First-principles data

When Ta_{Zr} in orthorhombic S3SnZr in No. 62 (1 out of 8) is calculated with r2SCAN, the calculated largest spacing between adjacent energy levels near the Fermi level is 0.971 eV and the calculated electronic gap between occupied and empty levels is 0.000 eV. In the lab, undoped S3SnZr (Pnma) shows a band gap of 1.16 eV (powder, optical measurement).

When P_{Te} (site 1 of 2) in monoclinic Ag2Ga2STe3 in No. 5 (1 out of 12) is calculated with optPBE-vdW (remark: doubtful: the moment doesn't fit the electron count, so bands are partly filled on this k-mesh), the calculated largest spacing between adjacent energy levels near the Fermi level is 0.445 eV and the calculated electronic gap between occupied and empty levels is 0.000 eV.

When V_{F}^{0} (site 5 of 6) in triclinic AsF6HK2 in No. 1 (30-atom supercell) is calculated with HSE06, the calculated largest spacing between adjacent energy levels near the Fermi level is 2.786 eV, the calculated electronic gap between occupied and empty levels is 2.786 eV and the net spin magnetisation per cell is 1 Bohr magnetons.

When Br_{Se} in rhombohedral MgSeTeZn in No. 160 (1 out of 16) is calculated with HSE06, the calculated largest spacing between adjacent energy levels near the Fermi level is 2.344 eV and the calculated electronic gap between occupied and empty levels is 0.000 eV.